crystal, space group, case, experiment, functional, remark, result
Ga₃SbS₄, "I4/mmm, #139", "Mn dopant on a Sb site (Mn_Sb), 1/4 substitution", -, PBEsol, -, DOS within ~0.4 eV of E_F 0.409 states/eV per atom; DOS spin polarization near E_F -3.51 %; total magnetization of the cell 3.458 μ_B; highest spin magnetic moment among all atomic sites 3.676 μ_B
BiMg₃, "Pm3̄m, #221", "Cd dopant on a Bi site (Cd_Bi), 25% Cd doping", -, LDA, -, DOS within ~0.4 eV of E_F 0.416 states/eV per atom
α-Ta2C, P-3m1, -, -, PBE, -, DOS within ~0.2 eV of E_F 0.234 states/eV per atom
GaIn, "Pm3̄m, #221", "neutral missing In atom (v_In), in the gallium-rich limit, using a cell of 32 atoms", -, PBEsol, doubtful, energy of formation 0.14 eV
BiSb₃Te₆, "Pm, #6", -, -, PBE+D3(BJ), -, volume 32.1 Å^3/atom
γ-CuCl, -, -, volume 19.90 Å³/atom (diffraction), PET-OMAD-S+D3(BJ) (machine-learned potential), -, volume 17.9 Å^3/atom
NaLiTaNbO6, R3, -, -, r2SCAN, -, volume 11.4 Å^3/atom
ZnCdLi₂P₂, "R3m, #160", "(112̄0) face, 6.3 Å thick film", -, WC, -, surface energy 0.74 J m⁻²
β-Ag₂Se, -, "(001) face, 15.4 Å thick film", "bulk Ag2Se (orthorhombic, P212121): band gap 0.15 eV", HSE06, -, theoretical E_g (direct) 0.473 eV
C54 TiSi₂, -, "(001) face, 6.4 Å thick film", -, LDA, doubtful: it includes the strain energy of another functional's geometry, surface energy 2.29 J m⁻²
Hf₂S₃Se, "P3m1, #156", "P dopant on a S site (P_S) (site 3 of 3), 1/12 substitution", -, PBE+D3(BJ), doubtful, ΔE_sub 2.50 eV
In6AsSb5, P3m1, -, -, PET-MAD-S 1.6 (machine-learned potential), -, arithmetic mean of the Voigt and Reuss shear moduli 21.72 GPa; VRH Young's modulus 56.18 GPa; single-crystal elastic constant C11 78.79 GPa; single-crystal elastic constant C12 29.93 GPa; single-crystal elastic constant C13 26.21 GPa; single-crystal elastic constant C33 85.57 GPa
PtHfSe₄, "C2/m, #12", "2D sheet, 2 ML", -, PBE+D3(BJ), -, ionisation energy 5.16 eV
W2SSe3, C2/m, "sheet, 1 layer", -, LDA, doubtful, ionisation energy 5.30 eV
tetragonal Nb₅Ge₃, -, "Bi dopant on a Ge site (Bi_Ge) (9-fold site), 16.7% Bi doping", -, PBE, -, DOS within ~0.4 eV of E_F 0.525 states/eV per atom
CoFeSi₄, "R3̄m, #166", "neutral missing Co atom (v_Co), 24-atom supercell", -, r2SCAN, -, DOS within ~0.4 eV of E_F 0.513 states/eV per atom
Bi₅SbTe₈Se, -, 2D sheet, -, r2SCAN, -, E_mix (reference: Bi₅SbTe₉ and Bi₅SbSe₉ sheets of the same type) 6.233 meV/atom
zinc-blende BP, -, "(110) face, 8.0 Å thick film", -, PET-OMAD-S (machine-learned potential), -, surface energy 2.25 J m⁻²
BeCoNiGe, F-43m, "(110) surface, 5.8 Å film", -, PBEsol, -, net spin moment 0.00 μ_B/atom
Sn₂Si₆GeC₇, "Imm2, #44", -, -, PBEsol, doubtful: it includes the strain energy of another functional's geometry, enthalpy of formation 0.48 eV atom⁻¹
thortveitite-type Sc₂Si₂O₇, -, -, -, PBE, -, theoretical band gap 4.44 eV
Sc2InAlN4, R-3m, -, -, PBEsol, -, frequency of the lowest Γ-point optical mode (negative values denote imaginary frequencies) 118.0 1/cm
ZnSnBi2, R3m, "neutral Sn-on-Bi antisite (next to 1 Sn and 3 Zn), 28-atom cell", -, WC, -, DOS within ~0.4 eV of E_F 0.254 states/eV per atom
MoWO₆, "Pm, #6", -, -, PBE0@PBE, -, theoretical band gap 3.64 eV
Zn₂PI, "R3m, #160", "2D sheet, 3 ML", -, rev-vdW-DF2, doubtful: the result may have an error that comes from the set-up or the analysis, electron affinity 3.31 eV
TiLi₃NaSe₄, "P4̄3m, #215", -, -, PBE, -, enthalpy of formation -1.21 eV atom⁻¹
Cs3Ba, Fm-3m, -, -, PET-OMat-S (machine-learned potential), -, volume 97.6 Å^3/atom
HfTiO4, Pmma, -, -, PBE, -, cell length a 3.929 Å; b 3.911 Å; c lattice constant 10.16 Å
Ta₂LuLaO₈, "C2, #5", "Hf dopant on a Ta site (Hf_Ta) (site 1 of 2), 1/4 substitution", -, r2SCAN, doubtful: it includes the strain energy of another functional's geometry, ΔE_sub 1.03 eV
PbCdSe2, Pmn21, "(100) surface, 4.0 Å film", -, PBEsol, -, electron affinity 4.16 eV
Al₄Bi₂O₉, "Pbam, #55", "neutral H at an interstitial site (Hᵢ), 30-atom supercell", -, AM05, -, theoretical max. energy gap near E_F 2.344 eV; theoretical E_LUMO − E_HOMO 0.000 eV
Ga₂Ba, "P4/nmm, #129", "Cd dopant on a Ga site (Cd_Ga) (site 2 of 2), 1/16 substitution", -, PBEsol, -, ΔE_sub 0.52 eV